Simulation summary

## Al3P2As (P3m1), +1.6% biaxial strain in the (0001) plane
PBE results
atomic volume: 22.2 Å3/atom

## BaSrNb2O6 (P4/mmm)
PBE results
atomic volume: 13.7 Å3/atom

## W2Mo2SeTe7 (Pm), +1% biaxial strain in the (001) plane
PBE+D3(BJ) results
atomic volume: 24.2 Å3/atom

## TiInN2 (C2/m), +0.5% uniaxial strain along [010]
PBE results
atomic volume: 11.6 Å3/atom

## GaAlS3 (Cc), +1.5% biaxial strain in the (001) plane
PBEsol results
atomic volume: 21.8 Å3/atom

## L12 ScPd3 (Pm-3m)
r2SCAN results
atomic volume: 15.8 Å3/atom
measured: volume = 15.50 Å³/atom (diffraction)

## Ge2BiSbTe5 (P1), P1 order with 33% unlike pairs
SevenNet-l3i5 (machine-learned potential) results
atomic volume: 33.2 Å3/atom

## Ba3ZrTi2O9 (Cmmm), +0.8% uniaxial strain along [100]
rigid-ion Morse (force field) results
atomic volume: 13.5 Å3/atom

## Ta3Nb2C5 (C2/m)
PET-OMAD-S (machine-learned potential) results
atomic volume: 11.0 Å3/atom

## NbMoS3Se (P3m1)
LDA results
atomic volume: 18.2 Å3/atom

## ordered ZnS0.5Se0.5 (P3m1)
AM05 results
atomic volume: 21.0 Å3/atom

## In5Al3P7As (Cm), +1.5% biaxial strain in the (001) plane
PBEsol results
atomic volume: 24.0 Å3/atom

## KCu2TaSe4 (Ama2)
r2SCAN results
atomic volume: 26.3 Å3/atom
measured: volume = 25.52 Å³/atom (diffraction)

## CuPt7 (Fm-3m), -1% uniaxial strain along [110]
GFN1-xTB (tight binding) results
atomic volume: 16.8 Å3/atom
measured: unstrained CuPt7 (Fm-3m): volume = 14.77 Å³/atom (diffraction)

## aluminum tantalate (AlTaO4) (Pnc2)
PBEsol results
atomic volume: 10.1 Å3/atom
measured: AlTaO4 (C2/m): volume = 11.73 Å³/atom (diffraction)

## SnO2 (P6222)
PET-OMat-S (machine-learned potential) results
atomic volume: 23.1 Å3/atom
measured: SnO2 (P42/mnm): volume = 11.92 Å³/atom (diffraction)

## niobium digermanide (NbGe2) (I4/mmm)
LDA results
atomic volume: 15.7 Å3/atom

## SiGe (Iba2)
PBEsol results
atomic volume: 19.3 Å3/atom

## TiSi2O6 (C222), -2.4% biaxial strain in the (100) plane
LDA results
atomic volume: 15.1 Å3/atom

## TaNb2P3 (C2/m)
PET-OMat-S (machine-learned potential) results
atomic volume: 16.3 Å3/atom

## cubic perovskite barium ruthenate (Pm-3m), at 8 GPa
PBEsol results
atomic volume: 12.0 Å3/atom
measured: BaRuO3 (R-3m) at ambient pressure: volume = 13.78 Å³/atom (diffraction)

## CuAu-ordered Ga2PAs (P-4m2)
revTPSS results
atomic volume: 21.5 Å3/atom

## Mg2Cu (P6222)
EAM (force field) results
remark: doubtful: it relaxed to a cell whose proportions differ from the given one's by over 8%
atomic volume: 19.6 Å3/atom
measured: Mg2Cu (Fddd): volume = 18.22 Å³/atom (diffraction)

## SnWO5 (Cm), +0.75% biaxial strain in the (001) plane
PBEsol results
atomic volume: 12.9 Å3/atom

## TiBiRu2O6 (R3)
PET-OMat-S (machine-learned potential) results
atomic volume: 12.0 Å3/atom

## Ni4Al2BiSb (Pm), +1% uniaxial strain along [001]
PET-OMat-S (machine-learned potential) results
atomic volume: 15.4 Å3/atom

## SbTaN2O (Fmmm)
optB88-vdW results
atomic volume: 13.3 Å3/atom

## Eu3GeO5 (R3m)
PBE+U results
atomic volume: 17.0 Å3/atom

## Hg3Sb2P4 (P-43m)
MACE-MPA-0 (machine-learned potential) results
atomic volume: 26.6 Å3/atom

## ScB2P3 (Cmcm)
rev-vdW-DF2 results
atomic volume: 14.1 Å3/atom

## Zn2PH (P-6m2), at 6 GPa
CHGNet 0.3.0 (machine-learned potential) results
atomic volume: 15.1 Å3/atom

## CdSnP2 (R3m), -0.75% uniaxial strain along [0001]
PBEsol results
atomic volume: 25.2 Å3/atom